Simulation summary

In experiments on unstrained Ga0.5In0.5As (alloy, F-43m), the band gap is 0.75 eV. Calculations on monoclinic InGaAs2 (Cm, no. 8) (+1.6% uniaxial strain parallel to [010]) with PBEsol (remark: doubtful: the gap is so narrow that the bands may be crossed or inverted) yield a calculated energy gap of 0.02 eV.

Calculations on TaNbAl10 (P312) (+0.75% biaxial strain in the (0001) plane) with rev-vdW-DF2 yield a calculated energy gap of 0.00 eV.

With GW (G0W0@LDA), we obtain for cubic sodium oxide (Na2O) (Fm-3m, no. 225) (+0.8% equibiaxial strain in (110)) a calculated energy gap of 3.98 eV.

With rev-vdW-DF2, we obtain for monoclinic Ge4S2SeTe (Pm, no. 6) (-2% equibiaxial strain in (001)) a calculated energy gap of 0.16 eV.

With r²SCAN+D3(BJ)-ATM, we obtain for monoclinic TaNb3Se8 (P2/m, no. 10) a calculated energy gap of 0.00 eV.

With HSE06, we obtain for tetragonal Ge2HfTiO6 (P4/mmm, no. 123) a calculated energy gap of 2.37 eV.

Calculations on trigonal In2Al4N5Sb (P3m1, no. 156) (+2% equibiaxial strain in (0001)) with LDA yield a calculated energy gap of 0.00 eV.

In experiments on unstrained AlSb (zincblende, F-43m), the band gap is 1.62 eV. Calculations on AlSb (F-43m) (-3.6% biaxial strain in the (001) plane) with PBE yield a calculated energy gap of 0.94 eV.

With PBE+D3(BJ), we obtain for Cu2CaSnSe4 (I-42m) a calculated energy gap of 0.30 eV.

Calculations on a freestanding sheet of Na2H6SnSe6 with HSE06@PBE yield a calculated energy gap of 2.87 eV.

Measurements on AlN (F-43m) find a band gap of 5.34 eV (zinc blende, indirect). With GW (G0W0@PBE), we obtain for cubic aluminum nitride (AlN) (F-43m, no. 216) a calculated energy gap of 4.71 eV.

With HSE06, we obtain for tetragonal Pb2SnTiO6 (P4/mmm, no. 123) a calculated energy gap of 3.03 eV.

With SCAN, we obtain for monoclinic Sn2Pb3Si3 (Pm, no. 6) (-0.8% equibiaxial strain in (001)) a calculated energy gap of 0.00 eV.

Calculations on MgCd2ZnSe4 (Pm) with PBE+D3(BJ) yield a calculated energy gap of 1.11 eV.

Calculations on monoclinic PbCdS2 (Cm, no. 8) (using the PbCdSe2 cell parameters) with LDA yield a calculated energy gap of 1.00 eV.

Measurements on SnSSe (alloy, P-3m1) find a band gap of 1.59 eV (nanostructure, diffuse reflectance). With GW (G0W0@PBE), we obtain for Janus SnSSe (P3m1) a calculated energy gap of 1.29 eV.

With HSE06@PBE, we obtain for sinoite (disilicon dinitride oxide) (-1.2% equibiaxial strain in (001)) a calculated energy gap of 6.70 eV.

Experiment gives unstrained ZnGeN2 (Pna21) a band gap of 3.3 eV (approximate value). With r²SCAN+SOC, we obtain for orthorhombic zinc germanium nitride (ZnGeN2) (Pna21, no. 33) (using the ZnSiN2 cell parameters) a calculated energy gap of 2.88 eV.

With mBJ, we obtain for monoclinic Sn3SiO8 (C2/m, no. 12) a calculated energy gap of 2.60 eV.

Calculations on monoclinic GeSi11 (Cm, no. 8) (-2.4% equibiaxial strain in (001)) with PBEsol yield a calculated energy gap of 0.00 eV.

When RhTe2 (Pa-3) is measured, the band gap is 0 eV (a metal, no gap). With HSE03, we obtain for RhTe2 (Pa-3) a calculated energy gap of 0.00 eV.

Calculations on tetragonal CsRb3I2Br2 (I4/mmm, no. 139) with PBE yield a calculated energy gap of 3.83 eV.

Calculations on tetragonal Pb3ZrTi2O9 (P4mm, no. 99) (+3% equibiaxial strain in (001)) with r²SCAN yield a calculated energy gap of 2.02 eV.

With LDA (VWN), we obtain for WB4 (Immm) (-0.75% biaxial strain in the (001) plane) a calculated energy gap of 0.00 eV.